Computed values

- Na8UO6 [R-3, No. 148]: r²SCAN (remark: the magnetic order is undecided) maximum magnetic moment on an individual atom 1.69 Bohr magnetons, net magnetization 0.11 T, energy of the lowest non-ferromagnetic order relative to the ferromagnetic state 0.0 meV per magnetic atom
- TlTiTe2 [P-3m1, No. 164]: r²SCAN (remark: the magnetic order is undecided) maximum magnetic moment on an individual atom 0.84 Bohr magnetons, net magnetization 0.00 T, unsigned degree of spin polarisation at E_F 0.00 %, energy of the lowest non-ferromagnetic order relative to the ferromagnetic state -1 meV per magnetic atom
- Ag3V4S8 [Cm, No. 8]: r²SCAN maximum magnetic moment on an individual atom 1.57 Bohr magnetons, net magnetization 0.29 T
- rutile-type CoF2: r2SCAN+U maximum magnetic moment on an individual atom 2.64 Bohr magnetons, net magnetization 0.00 T, energy of the lowest non-ferromagnetic order relative to the ferromagnetic state -12 meV per magnetic atom; vs experiment: ordered moment 2.57 μB (rutile, powder, for Co, neutron diffraction)
- Hf15WO32 [P1, No. 1]: r²SCAN (remark: the magnetic order is undecided) maximum magnetic moment on an individual atom 0.89 Bohr magnetons, net magnetization 0.04 T, energy of the lowest non-ferromagnetic order relative to the ferromagnetic state 0.0 meV per magnetic atom
- Zr8OsW15O64 [R3]: r²SCAN (remark: the magnetic order is undecided) maximum magnetic moment on an individual atom 0.59 Bohr magnetons, net magnetization 0.01 T
- NbNi6Be [Pm-3m, No. 221]: r²SCAN (remark: the magnetic order is undecided) maximum magnetic moment on an individual atom 0.22 Bohr magnetons, net magnetization 0.07 T, unsigned degree of spin polarisation at E_F 84 %, energy of the lowest non-ferromagnetic order relative to the ferromagnetic state 3 meV per magnetic atom
- KV2O5 [Pmmn, No. 59]: GGA-PBEsol maximum magnetic moment on an individual atom 0.29 Bohr magnetons, net magnetization 0.00 T, energy of the lowest non-ferromagnetic order relative to the ferromagnetic state -20 meV per magnetic atom